Simulation summary

We ran r2SCAN+rVV10 on Cs2RbBiTe3 (P2_13) (temperature: 300) and found that its LTC in the direction of easiest heat flow at 300 K from the phonon Boltzmann equation at the r2SCAN level is 0.15 W/m-K, its lattice contribution to the thermal conductivity at 300 K (directional average, single isotope per element, r2SCAN + BTE) is 0.15 W/m-K, its four-phonon (4ph) share of scattering among the phonons responsible for heat transport at 300 K from the Peierls–Boltzmann equation in r2SCAN is 15.6 %, its Λ at κ_cum/κ_L = 0.5 (r2SCAN phonon BTE, 300 K) is 6.2 nm, its κ_L along a at 300 K (BTE, r2SCAN) is 0.15 W/m-K and its κ_L along b at 300 K (r2SCAN, phonon BTE) is 0.15 W/m-K.
When the (103) surface of CdAs4 (P41212) is calculated with r2SCAN+rVV10, the surface energy γ is 0.64 J/m^2.
When strontium tellurite (SrTeO3) (P2_1/c) (temperature: 300) is calculated with DFT-r2SCAN, the c-axis phonon thermal conductivity κ_ph at T = 300 K (Boltzmann transport equation, r²SCAN meta-GGA) is 1.99 W/m-K.
When LuSbTe3 (R-3m) (temperature: 600, bands: hse06, carriers: holes, doping: 19) is calculated with r2SCAN's bands fitted to HSE06's (with spin-orbit coupling), the SOC-included HSE06 gap of the input bands is 0.49 eV.
We ran DFT-r2SCAN on CaPd3O6 (Cmmm) and found that its volumetric mass density is 6.50 g/cm^3, its decomposition energy (negative if stable) is -42 meV atom⁻¹ and its cohesive energy (E_coh) is 4.30 eV atom⁻¹.
When tantalum disilicide (TaSi2) (I4/mmm) is calculated with DFT-r2SCAN, the shear modulus G is 154 GPa and the modulus of elasticity is 364 GPa. As measured, TaSi2 (P6422) has a shear modulus of 151 GPa (295 K, resonant ultrasound spectroscopy) and a Young's modulus of 359 GPa (295 K, resonant ultrasound spectroscopy).
We ran DFT-r2SCAN on a (11-23) slab of Hf3CN (R-3) and found that its E_vac − E_F is 3.95 eV.
When SrCo2Al9 (P6/mmm) is calculated with DFT-r2SCAN, the resistivity ρ at 300 K is 12.2 uOhm cm.
We ran r2SCAN+rVV10 on GeSeS (Pmm2) and found that its bulk modulus is 30 GPa.
We ran an independent-particle absorption spectrum (r2SCAN+rVV10, shifted to HSE06's gap) on Ga4As4H4IBr3 (Pm) and found that its calculated blueshift of the optical absorption onset from the electronic band gap is 0.31 eV, its birefringence value (Δn) at λ = 589 nm is 0.561 and its 589 nm refractive index is 2.69.
We ran DFT-HSE06 on Tl2Mg2(SO4)3 langbeinite and found that its magnetic moment per atom is 0.00 Bohr magnetons per atom.
We ran G0W0@HSE06 on zinc germanium arsenide (ZnGeAs2) (P-4m2) (start: HSE06) and found that its minimum direct G0W0 band gap (HSE06 starting point) is 0.32 eV and its excess of the smallest direct quasiparticle bandgap over the fundamental one in one-shot GW from HSE06 is 0.00 eV. When ZnGeAs2 (I-42d) is measured, the band gap is 1.15 eV.
When a (11-1) slab of Cs2TlP7 (Cm) is calculated with r2SCAN+rVV10 (remark: perhaps lowered by a distortion), the surface energy γ is 0.35 J/m^2.
We ran DFT-r2SCAN on Ti3V5Al (Imm2) and found that its maximum on-site magnetic moment is 1.67 μB, its spontaneous magnetization is 0.00 T and its absolute value of the spin polarization at E_F is 0.00 %.
We ran r2SCAN, from the optical spectrum on Hf5Te4 (I4/m) and found that its ħω_p (Drude) is 2.71 eV.
When Co2AlSi2 (P-3m1) is calculated with DFT-r2SCAN, the magnetic moment per atom is 0.00 Bohr magnetons per atom.
We ran DFT-r2SCAN on Ba3W2O9 (R-3c) (remark: without LO-TO splitting) and found that its ω_max(Γ) is 861 cm-1.
We ran r2SCAN+U on Cu3TiO4 (C2/m) and found that its shear modulus G is 37 GPa and its modulus of elasticity is 100 GPa.
When Sn2As (P-3m1) is calculated with r2SCAN+rVV10, the ΔH_f is 0.01 eV atom⁻¹.
We ran HSEsol on Sc2Si4O11 (C2/c) and found that its calculated smallest direct gap is 7.02 eV, its volumetric mass density is 3.34 g/cm^3 and its decomposition energy (negative if stable) is 32 meV atom⁻¹.
When Na2Li2Ca8BiSb3O4 (Pmmm) (carriers: both) is calculated with HSE06 with spin-orbit coupling where it matters, averaged at 300 K, over all directions, the average hole effective mass (HSE06) is 0.18 m0.
We ran r2SCAN+rVV10 on Au3BS3 (P-1) and found that its volumetric mass density is 7.12 g/cm^3 and its cohesive energy (E_coh) is 3.96 eV atom⁻¹.
We ran r2SCAN+U on TlPbCuSiO4 (Pc) and found that its calculated band-gap energy is 1.96 eV.
When FeBe2Si3 (I4cm) is calculated with DFT-r2SCAN, the volume is 12.0 Å3/atom.